Calculated properties

## Td-tungsten(IV) selenide
r2SCAN+D3(BJ)-ATM results
formation energy: -0.53 eV per atom
lab value: WSe2 (P63/mmc): formation enthalpy -185.5 kJ/mol, or -0.6409 eV/atom (powder, 298.15 K, fluorine combustion calorimetry)

## ordered Mg0.4Hg0.6Se0.6Te0.4 [R3m], -1.5% biaxial strain in the (0001) plane
DFT (PBEsol) results
volume: 29.6 Å³ per atom

## Mo3V2 [R-3m]
MACE-MPA-0 (machine-learned potential) results
elastic constant C44: 122.2 GPa
Poisson's ratio (Hill average): 0.349
longitudinal speed of sound in a polycrystal: 6.812 km/s
transverse speed of sound in a polycrystal: 3.277 km/s
elastic Debye temperature: 446.4 K

## ordered LiMg0.5Cd0.5P [P-4m2]
HSE06 hybrid DFT results
theoretical band gap: 2.08 eV

## VAs4 [C2/c]
DFT-LDA results
volume: 18.5 Å³ per atom

## stannite-type copper cadmium tin sulphide, -1.2% uniaxial strain along [001]
r2SCAN meta-GGA results
volume: 21.1 Å³ per atom

## ZrYN2 [R-3m]
MACE-MPA-0 (machine-learned potential) results
bulk modulus: 198 GPa

## TiS [P-6m2]
DFT (PBEsol) results
volume: 14.3 Å³ per atom
lab value: TiS (R-3m): volume 14.86 Å³/atom (diffraction)

## MnCoO3 [R3]
rVV10+U results
remark: doubtful: the result may owe much to the strain of another method's geometry
net magnetic moment: 0.77 μB per atom
lab value: MnCoO3 (ilmenite, R-3): saturation moment per atom 0.144 μB (extrapolated to 0 K and infinite field)

## B4PAsSb2 [R3m], +1% uniaxial strain along [11-20]
HSE06 hybrid DFT results
mean transverse strain: -0.140 %

## NiMn2Cr [P4/mmm], -0.75% uniaxial strain along [100]
DFT (PBEsol) results
remark: doubtful
lowest optical phonon at the zone centre (negative if imaginary): 188.0 cm⁻¹

## KB3S5 [P1]
r2SCAN+SOC results
formation energy: -0.77 eV per atom

## iron monoaluminide [Imma], at 4 GPa
DFT (PBEsol) results
remark: doubtful: the cells may differ in a second way, such as a distortion that only some of them made, so their differences needn't come from the stated change
spin polarisation near the Fermi level: -15.73 %

## Ga5NP3As [Imm2]
GFN1-xTB (tight binding) results
bulk modulus: 69 GPa

## Sc3S2 [R-3m], +2.4% uniaxial strain along [0001], other dimensions held
SCAN+rVV10 results
theoretical band gap: 0.00 eV

## CdZn2Te3 [Cc], +0.75% biaxial strain in the (001) plane
r2SCAN meta-GGA results
energy relative to the unstrained cell: 1.008 meV/atom
mean in-plane stress, positive in tension: 0.692 GPa

## Co3KCs2Se6 [C2/m]
HLE17 results
hole mass (harmonic mean over directions): 0.782 m_e

## ordered Ge0.5Si1.5C3 [Cm], at 15 GPa
PET-OMAD-S (machine-learned potential) results
remark: without LO-TO splitting
highest zone-center phonon frequency: 1104 cm⁻¹

## MgKSbCl6 [P312]
LMBJ results
remark: doubtful
mean electron effective mass: 2.86 electron masses

## NaScBi2O6 [R3]
DFT (PBEsol) results
remark: without LO-TO splitting
highest zone-center phonon frequency: 544 cm⁻¹

## Cd2BaO3 [Immm]
HISS+SOC results
theoretical band gap: 2.27 eV

## IrMo7 [I4/mmm]
HSE06 hybrid DFT results
theoretical band gap: 0.00 eV

## MgCN2 [R-3m]
HSE06+BSE results
binding energy of the lowest direct exciton: 1.051 eV
refractive index at 589 nm with excitons: 1.904

## Mg2BeN2 [I4/mmm]
DFT (PBEsol) results
lowest optical phonon at the zone centre (negative if imaginary): 242.9 cm⁻¹
mean lattice thermal conductivity at 300 K: 21.09 W/(m K)
lattice thermal conductivity across the c axis at 300 K: 22.64 W/(m K)
lattice thermal conductivity along the c axis at 300 K: 17.99 W/(m K)
mean lattice thermal conductivity at 300 K with a single isotope of each element: 22.43 W/(m K)

## wurtzite cadmium(II) selenide [P6_3mc], -2% biaxial strain in the (10-10) plane
DFT-LDA results
energy relative to the unstrained cell: 5.143 meV/atom
mean in-plane stress, positive in tension: -1.486 GPa

## V2Ta4C3 [P3m1], on the lattice of Ta4Nb2C3
r2SCAN meta-GGA results
resistivity from phonons at 300 K (in the basal plane): 34.68 μΩ cm
resistivity from phonons at 300 K (along c): 32.56 μΩ cm
electron-phonon coupling constant λ: 0.233
electrons' mean free path at 300 K: 9.521 nm

## Nb2SrPb3O9 [P-3m1]
SG4 results
volume: 15.6 Å³ per atom

## Al3P2Sb [I-4m2]
HSE06 hybrid DFT results
theoretical smallest direct gap: 1.901 eV

## ZnBeSeTe [R3m]
HSE06 hybrid DFT results
theoretical band gap: 2.03 eV

## ZnAu2Pt [P4/mmm], on the lattice of NiAu2Zn
r2SCAN meta-GGA results
resistivity times mean free path, ρλ (along c): 25.61 10⁻¹⁶ Ω m²

## strontium zincate [R-3m], at 3 GPa
PET-OMAD-S (machine-learned potential) results
remark: without LO-TO splitting
highest zone-center phonon frequency: 779 cm⁻¹

## calcium silicon nitride [I-42d]
DFT (PBEsol) results
elastic Debye temperature: 700.2 K